Calculated properties

DFT-HSE06 gives CaY₂S₄ (Pnma) a net magnetization of 0.0 μB per atom.
Experiment gives FeSi4P4 (P1) a smallest direct gap of 1.29 eV (powder, diffuse reflectance). DFT-HSE06 predicts that FeSi4P4 (P1) has a calculated min. direct gap of 2.10 eV.
DFT-r2SCAN predicts that the (0 0 1) facet of LaTiN₂ (P4/nmm) (slab: large) has a DFT-r2SCAN adsorption energy of atomic hydrogen of -0.70 eV, an OH adsorption energy (r2SCAN) of -2.258 eV and a r²SCAN adsorption energy difference ΔE_H − ΔE_OH of 1.55 eV.
As measured, V (Im-3m) has a volume of 13.86 Å³/atom (diffraction). DFT-r2SCAN gives V (C2/m) (no spin) a volume of 39 Å³/atom.
DFT-r2SCAN gives the (1 0 2) facet of Hg₃BeSe₄ (I4̄2m) an E_surf of 0.2 J/m2.
DFT-r2SCAN gives interstitial P in Mg2C3 (C2/m) a binding energy (BE) of one additional P atom of -3.83 eV, a relaxation volume of one P interstitial of 33.1 Å³ and a change in total magnetization of the cell upon insertion of one P atom of 1 μB.
r²SCAN+rVV10 predicts that the (310) surface of Mg2Ge2As3P (C2) has an E_surf of 0.9 J/m2.
DFT-HSE06 predicts that La3InO6 (R-3) has a calculated min. direct gap of 5.04 eV and a calculated electronic band gap Eg with SOC included of 4.95 eV.